Simulation summary

PBEsol gives Be$_{4}$CuMg (space group F$\bar{4}$3m) a volume of 10.0 Å³/atom.
Experimentally, PdH (Fm-3m) has a volume of 8.52 Å³/atom (diffraction). r2SCAN predicts that PdH (space group Fm-3m) has a volume of 8.6 Å³/atom.
r2SCAN gives Cu$_{3}$Lu$_{4}$Sn$_{4}$Zn (space group P3m1) a volume of 20.6 Å³/atom.
r2SCAN predicts that Tb2Fe12As7 (space group P-6) has a volume of 14.9 Å³/atom.
In the lab, CuGaS2 (I-42d) shows a volume of 18.72 Å³/atom (diffraction). r2SCAN predicts that CuGaS2 (space group Pna21) has a volume of 18.6 Å³/atom.
r2SCAN predicts that ScAlN2 (space group Pna21) has a volume of 12.1 Å³/atom.
r2SCAN predicts that Ga$_{2}$Ni$_{5}$Te$_{2}$ (space group P$\bar{3}$m1) has a volume of 16.2 Å³/atom.
r2SCAN gives AlGaTm (space group P$\bar{6}$m2) a volume of 19.5 Å³/atom.
PBEsol predicts that Ba$_{3}$Ge$_{2}$La$_{2}$Se$_{4}$ (space group R$\bar{3}$m) has a volume of 30.0 Å³/atom.
r2SCAN+rVV10 predicts that Tl3CuIn4Se8 (space group P21) has a volume of 27.7 Å³/atom.
r2SCAN+rVV10 predicts that La2PbSe (space group P4/mmm) has a volume of 32.4 Å³/atom.
PBEsol predicts that NaPdRhSb (space group P4/nmm) has a volume of 16.3 Å³/atom.
r2SCAN gives Ba5Nd3F19 (space group R3m) a volume of 16.1 Å³/atom.
r2SCAN gives Na$_{2}$OSbY (space group P4/mmm) a volume of 19.7 Å³/atom.
r2SCAN+rVV10 predicts that BiInS2 (space group I-42d) has a volume of 30.3 Å³/atom.
In the lab, Ca2O7Ta2 (Fd-3m) shows a volume of 12.67 Å³/atom (diffraction). r2SCAN gives Ca$_{2}$O$_{7}$Ta$_{2}$ (space group Imma) a volume of 13.0 Å³/atom.